First-principles data

At the r2SCAN+rVV10 level, a Ni3Cu4(001) slab [C2/m, No. 12] (film 5.2 angstroms in thickness) shows a calculated bandgap of 0.0 eV. Experimentally, bulk Sr2Cu2ZnO2S2 (I4/mmm) has a band gap of 2.7 eV. At the DFT (r2SCAN) level, a Sr2Cu2ZnO2S2(100) slab [I4/mmm, No. 139] (film 4.0 angstroms in thickness) shows a calculated bandgap of 0.4 eV. At the SCAN level, NaSr3PbB3N6 [R-3m, No. 166] shows a calculated bandgap of 1.9 eV. According to hybrid DFT (HSE06), a CaCoPdGe2(100) slab [I-4m2, No. 119] (film 6.1 angstroms in thickness) has a calculated bandgap of 0.0 eV. According to r2SCAN+D3(BJ), CaCdI4 [C2/m, No. 12] has a calculated bandgap of 2.8 eV. According to HISS, the (110) surface of Nb2MoNi [P4/mmm] (9.1 Å film) has a calculated bandgap of 0.0 eV. At the hybrid DFT (HSE06) level, a MgY5Sc4(110) slab [P4/mmm, No. 123] (film 9.7 angstroms in thickness) shows a calculated bandgap of 0.0 eV. At the HSE12 level, Rh5Cu2 [Immm, No. 71] shows a calculated bandgap of 0.0 eV. At the r2SCAN+rVV10 level, a GaI2(100) slab [C2, No. 5] (film 8.2 angstroms in thickness) shows a calculated bandgap of 3.0 eV. At the hybrid DFT (HSE06) level, a MgCo3Al2(110) slab [P4/mmm, No. 123] (film 4.0 angstroms in thickness) shows a calculated bandgap of 0.0 eV. As measured, bulk UIrSi3 (I4mm) has a band gap of 0 eV (a metal, no gap). At the DFT-PBEsol level, a UIrSi3(100) slab [I4mm, No. 107] (film 6.2 angstroms in thickness) shows a calculated bandgap of 0.0 eV. According to DFT (LDA), Ti2Zr2Se7Te [Pm, No. 6] has a calculated bandgap of 0.0 eV. At the TASK level, the (001) surface of BaCdS2 [Pnma] (6.9 Å film) shows a calculated bandgap of 3.7 eV. According to hybrid DFT (HSE06), an AgAuPdSn(110) slab [F-43m, No. 216] (film 18.4 angstroms in thickness) has a calculated bandgap of 0.0 eV. According to hybrid DFT (HSE06), a Ru4Rh3(0001) slab [P63/m, No. 176] (film 8.5 angstroms in thickness) has a calculated bandgap of 0.0 eV. According to rev-vdW-DF2, a (0001) film of Mg2Sc3Pd4 (approximately 9 Å thick, indexed in the ordered unit cell, with Hf on the outermost Sc sites) has a calculated bandgap of 0.0 eV.